With HSE06, corrected for spin-orbit coupling, we obtain for Li2WO3(TeO3) (P21/c) a calculated band gap of 4.83 eV.

With G0W0 from HSE06, we obtain for rock-salt strontium monotelluride (geometry: r2SCAN-rVV10) a calculated band gap of 3.37 eV. As measured, it has a smallest direct gap of 3.6 eV (optical spectroscopy).

With GGA-PBEsol, we obtain for Cs2AgBiBr6 (CABB) (Fm-3m, no. 225) a calculated band gap of 1.09 eV. Experiment gives it a band gap of 2.22 eV (cubic double perovskite, powder, UV-Vis absorption).

With vdW-DF3-opt2, we obtain for LiZnN (F-43m) a calculated band gap of 0.66 eV. Experimentally, it has a band gap of 1.98 eV (photoacoustic spectroscopy).

Calculations on fluorite uranium(IV) oxide with rVV10 yield a calculated band gap of 0.00 eV. Experimentally, it has a band gap of 2.0 eV (fluorite).

Calculations on defect chalcopyrite HgIn2Te4 (I-4) with BEEF-vdW yield a calculated band gap of 0.50 eV. Measurements on it find a band gap of 0.86 eV (defect chalcopyrite, 298 K, structure assignment uncertain).

With evGW0, we obtain for orthorhombic silver(I) chromate (geometry optimized with r2SCAN) a calculated band gap of 2.68 eV. In the lab, it shows a band gap of 1.75 eV (powder).

With r²SCAN0, we obtain for Cs2HgSn3Se8 (cesium mercury tin selenide) (P2_12_12_1, no. 19) a calculated band gap of 3.02 eV. Experiment gives Cs2HgSn3Se8 (P212121) a band gap of 1.96 eV (orthorhombic).

Calculations on orthorhombic diarsenic pentoxide with revPBE+D3 yield a calculated band gap of 1.86 eV.

Calculations on β-RuP4 (P-1) (on the r2SCAN structure) with evGW0 yield a calculated band gap of 1.66 eV. Experimentally, RuP4 (P-1) has a band gap of 0.64 eV (h, triclinic, powder, 400 to 550 K, thermal gap, twice the resistivity activation energy, resistivity vs temperature).

Calculations on zircon-type YAsO4 (I41/amd) (on the r2SCAN structure) with HSE yield a calculated band gap of 6.11 eV.

With r²SCAN+D3, we obtain for rhombohedral perovskite lanthanum aluminum oxide a calculated band gap of 4.37 eV. In experiments on it, the band gap is 5.6 eV (perovskite).

With r²SCANh, we obtain for NdB6 (Pm-3m) (remark: 4f levels left out) a calculated band gap of 0.00 eV.

With r²SCAN, we obtain for PbCuAsS3 (Pmn21) a calculated band gap of 1.06 eV. As measured, it has a band gap of 1.33 eV (295 K).

With mBJ, we obtain for wurtz-stannite AgCd2GaS4 (geometry optimized with r2SCAN) a calculated band gap of 2.47 eV. In experiments on AgCd2GaS4 (Pmn21), the band gap is 2.15 eV (300 K).

With r²SCANh, we obtain for PbBi2S4 (Pnma) (remark: it relaxed far from the starting structure) a calculated band gap of 1.65 eV.